Calculated properties

(100) intermetallic TiMo surface (Cmmm, No. 65), 4.8 Å slab | DFT-PBE | mean distance to the nearest neighbour 2.583 Å | distance between the film's outermost nuclei 3.015 Å | shortest distance between two atoms 2.541 Å
Hg2 Se1 Te1 (P3m1, No. 156) | PET-OMat-S (machine-learned potential) | volume 33.9 Å³/atom
intermetallic PdPb2 (I4/mcm, No. 140), Pt substitutional on Pd, substitution level 1/8 | DFT-PBE | lattice constant a 7.028 Å | lattice constant c 5.931 Å | mean distance from the doped site to its 10 nearest neighbours 3.004 Å | change in volume per atom 0.088 %
(010) O3 S1 Sr1 surface (P21/m, No. 11), 10.5 Å slab | DFT-r2SCAN | calculated band gap 4.48 eV
TiSiO4 (Cmmm), (100) surface, 9.4 Å film | DFT-HSE06 | electron affinity 6.49 eV
H2 I3 O1 Rb1 Zn1 (Cc, No. 9) | DFT-PBEsol | volume 28.5 Å³/atom
S3 Se1 V1 W1 (P3m1, No. 156) | PBE+D3(BJ) | density of states within about 0.4 eV of the Fermi level 0.338 states/eV per atom | spin polarisation near the Fermi level -24.35 % | largest spin moment on one atom 0.604 μB
CoAuSi2 (cobalt gold silicide) (Pmn21, No. 31), (100) facet, 7.0 Å slab | r2SCAN+rVV10 | surface energy 1.68 J/m2
In3Al2P5 (indium aluminum phosphide) (Cm, No. 8), neutral Al vacancy (site 1 of 2), pure-element reservoirs, 30-atom supercell | SevenNet-l3i5 (machine-learned potential) | formation energy 4.12 eV
η-Zr4Ru2N, neutral Zr vacancy (6-fold site), pure-element reservoirs, 28-atom supercell | DFT-PBEsol | formation energy 3.10 eV
(10-10) wurtzite GaN surface, 11.0 Å slab | DFT-PBE | electron affinity 3.85 eV; vs experiment: electron affinity = 4.06 eV ((10-10) face, scanning tunnelling spectroscopy in vacuum)
Cd2HgS2Se (P3m1), Bi substituting for Cd (next to 3 S and 1 Se), 1 in 8 | DFT-r2SCAN | lattice constant a 4.295 Å | lattice constant c 10.44 Å | mean distance from the doped site to its 4 nearest neighbours 2.756 Å | change in volume per atom 3.561 %
(100) Ge1 O4 Sn1 surface (Cmmm, No. 65), 9.7 Å slab | DFT-PBE | electron affinity 7.07 eV
(100) intermetallic TaMo2 surface (Fmmm, No. 69), 9.5 Å slab | DFT-PBEsol | mean distance to the nearest neighbour 2.635 Å | distance between the film's outermost nuclei 7.881 Å | shortest distance between two atoms 2.582 Å
RuPdGe2 (ruthenium palladium germanide) (P21, No. 4) | DFT-PBEsol (remark: doubtful) | density of states within about 0.2 eV of the Fermi level 0.190 states/eV per atom
Ge3 N8 Si3 (Cc, No. 9), neutral Si on the Ge site (site 2 of 3), pure-element reservoirs, 28-atom supercell | PET-MAD-S 1.6 (machine-learned potential) | formation energy -2.48 eV